| Formula | Symmetry | Functional | Volume per atom [Å^3/atom] | experimental value |
|---|---|---|---|---|
| Ba2MgMoO6 | Fm-3m | DFT-PBE | 13.6 | - |
| MnNb2O9Sr3 | P-3m1 | r²SCAN+U | 13.3 | - |
| F6KMnSc | P4/nmm | r²SCAN+U | 15.6 | - |
| MoO3Tl | Fd-3m | DFT (r2SCAN) | 14.5 | - |
| AlGd6Ir2 | Immm | DFT (r2SCAN) | 26.2 | - |
| epsilon-NNb | P6_3/mmc | DFT (r2SCAN) | 10.8 | NNb (Fm-3m): volume 10.52 Å³/atom (diffraction) |
| Na2Mo3O9 | P4/mmm | DFT (r2SCAN) | 12.1 | - |
| AgHgCl3 | R3c | r²SCAN+rVV10 | 24.0 | - |
| Ba3Ga2Sn2 | Immm | DFT (r2SCAN) | 35.1 | - |
| F15Tc2V3 | R32 | r²SCAN+U | 15.3 | - |
| Cs2CuS2 | I4/mmm | DFT (r2SCAN) | 39.6 | - |
| LaNi | Cmcm | DFT (r2SCAN) | 22.7 | - |
| rock-salt SbY | - | DFT (r2SCAN) | 29.9 | volume 29.28 Å³/atom (diffraction) |
| BiInO3 | R3c | r²SCANh | 14.4 | BiInO3 (Pna21): volume 13.99 Å³/atom (diffraction) |
| F2O6P2Th | P2_1/c | r²SCAN+rVV10 | 13.9 | - |
| H8NaRe | Amm2 | DFT (r2SCAN) | 8.9 | - |
| NaCu2CmF8 | I422 | DFT (r2SCAN) | 12.9 | - |
| K2MgS5Sc2 | R3m | r²SCAN+rVV10 | 22.3 | - |
| MnVSe2 | P-3m1 | DFT (r2SCAN) | 19.2 | - |
| Hg3STe2 | C2 | r²SCAN+rVV10 | 28.9 | - |
| Cs3LaSb2 | Ibam | r²SCAN+rVV10 | 52.0 | - |
| Ge3V5 | I4/mcm | DFT (r2SCAN) | 13.8 | Ge3V5 (P63/mcm): volume 14.23 Å³/atom (diffraction) |
| CdZnZr | P6_3/mmc | DFT (r2SCAN) | 19.1 | - |
| AgBi6S9 | C2/m | r²SCAN+rVV10 | 25.2 | volume 25.48 Å³/atom (diffraction) |
| BiGa3Ni2 | R-3m | DFT (r2SCAN) | 17.7 | - |
| NaMgH3 | Pnma | DFT-PBE | 11.2 | volume 11.38 Å³/atom (diffraction) |
| Co2Fe2Na3O8 | P2/m | r²SCAN+U | 10.5 | - |
| TlAg6Te3 | P63 | DFT-PBE | 25.4 | - |
| O2Sn | Imm2 | hybrid DFT (HSE06) | 11.9 | O2Sn (P42/mnm): volume 11.97 Å³/atom (diffraction) |
| BCa3N4Y | C2/m | DFT (r2SCAN) | 14.7 | - |
| Mn2Ir | Cmcm | DFT (r2SCAN) | 13.8 | - |
| La2Mg9Sb8 | C2 | r²SCAN+rVV10 | 29.6 | - |